Calculated properties

| Compound | Symmetry | System | Functional | Remark | Volume per atom [Å³ per atom] | experimental value |
|---|---|---|---|---|---|---|
| Ca2PbWO6 | No. 12 | - | DFT-PBEsol | - | 14 | - |
| Mn2FeGe | F-43m | - | DFT (LDA) | doubtful | 11 | - |
| NiAs-type PtSn | - | -0.8% biaxial strain in the (11-20) plane | DFT-PBEsol | - | 20 | unstrained PtSn (P63/mmc): volume 19.78 Å³/atom (diffraction) |
| Li5PS | No. 123 | - | SOGGA | - | 14 | - |
| SrZrPt2Zn2 | No. 164 | - | hybrid DFT (HSE06) | - | 21 | - |
| BaLaCoO4 | No. 107 | - | AM05 | - | 14 | - |
| Cu3Al | P4/mmm | - | EAM (force field) | - | 13 | - |
| MoPd4 | No. 166 | -1.5% biaxial strain in the (0001) plane | TM | - | 15 | - |
| TiPt3 | No. 139 | - | DFT (LDA) | - | 15 | TiPt3 (P-3m1): volume 14.61 Å³/atom (diffraction) |
| AlSi | P21/m | - | DFT (r2SCAN) | - | 16 | - |
| Ga2ZnGeO6 | No. 146 | - | DFT-PBEsol | - | 10 | - |
| ZrN | No. 189 | - | PET-OMAD-S (machine-learned potential) | - | 13 | ZrN (Fm-3m): volume 11.99 Å³/atom (diffraction) |
| NiAl4Pb | No. 123 | - | DFT (LDA) | - | 19 | - |
| Ge2P2Te5 | No. 164 | - | sX-LDA | - | 25 | - |
| Cs2HgGeSe4 | No. 121 | - | PET-OMAD-S (machine-learned potential) | - | 31 | - |
| WPt5 | No. 189 | at 4.5 GPa | DFT-PBEsol | - | 15 | - |
| Ti2HgCl4 | No. 12 | at 2 GPa | PET-OMAD-S+D3(BJ) (machine-learned potential) | - | 21 | - |
| Zr6MoW3 | No. 38 | - | r2SCAN+D3(BJ) | - | 19 | - |
| Au3AgZn4 | No. 166 | - | DFT (r2SCAN) | - | 16 | - |
| NdOs2Al2B | No. 123 | - | PET-OMat-S (machine-learned potential) | - | 17 | - |
| Ta5Rh | No. 123 | +2% biaxial strain in the (001) plane | r2SCAN+SOC | - | 18 | - |
| PtS | P42/mmc | -2.4% biaxial strain in the (110) plane | DFT (r2SCAN) | - | 19 | unstrained PtS (P42/mmc): volume 18.36 Å³/atom (diffraction) |
| GeBr4 | No. 121 | - | rev-vdW-DF2 | - | 34 | GeBr4 (P21/c): volume 34.68 Å³/atom (93 K, diffraction) |
| Fe2CoGe | P4/mmm | - | MACE-MPA-0 (machine-learned potential) | - | 12 | - |